tetragonal Cu8Ni2IrRu in I4/mmm / MACE-MPA-0 (machine-learned potential) / lowest optical phonon at the zone centre (negative if imaginary) 70.89 cm⁻¹
trigonal GeBr2 in P-3m1 / r2SCAN+rVV10 / volume 29 Å³ per atom [experiment: GeBr2 (P21/c): volume = 30.49 Å³/atom (diffraction)]
tetragonal Hg2ZrSb in I-4m2 / r2SCAN+SOC / theoretical band gap 0.0 eV
monoclinic CrAgTe2 in Cm / DFT-LDA (remark: not the ground state) / largest spin moment on one atom 2.968 μB
Cd4S2SeTe in P3m1, -2% uniaxial strain along [0001] / r2SCAN meta-GGA (remark: without LO-TO splitting) / top optical phonon 290 cm⁻¹
tetragonal Co5Ta4P5 in I-4, at 4 GPa / r2SCAN meta-GGA (remark: doubtful) / hole mass (harmonic mean over directions) 2.771 m_e
rhombohedral CuCo3TiTa in R3m / HISS+SOC / volume 12 Å³ per atom
tetragonal Ni4S in I-42m, on the lattice of Pd4S / HISS / theoretical band gap 0.0 eV
orthorhombic Ga3Co4Mn in Pmmm / DFT (PBEsol) / longest distance from Mn to its first shell of neighbours 2.881 Å
Pb5GeO8 in P-1 / PBE0 / theoretical band gap 4.0 eV
monoclinic GaIn5As2Sb4 in Pm / r2SCAN meta-GGA / lattice constant a 7.125 Å / lattice constant b 4.084 Å / lattice constant c 10.64 Å / density 6.870 g/cm³ / mean distance to the nearest neighbour 2.878 Å / β of the conventional cell 90.29 °
monoclinic ordered In0.625Ga0.375As in C2/m / DFT-LDA (remark: doubtful: it includes the strain energy of another functional's geometry) / energy of formation -0.1 eV per atom
C14H14N4O6 in P-1, at 1.5 GPa / TPSSh / theoretical band gap 3.0 eV
Cr4Cu2CN in Pmm2, +1.5% uniaxial strain along [001], other dimensions held / r2SCAN meta-GGA (remark: doubtful) / density of states within about 0.2 eV of the Fermi level 0.637 states/eV per atom / spin polarisation near the Fermi level 31.47 % / largest spin moment on one atom 2.744 μB
trigonal SiSb4Te7 in P-3m1, +2.4% biaxial strain in the (0001) plane, other dimensions held / HSE12s / theoretical smallest direct gap 0.549 eV
monoclinic Sn2PtTiS8 in P2/m / DFT-LDA (remark: doubtful: the gap is so narrow that the bands may be inverted) / mean electron mass 0.95 electron masses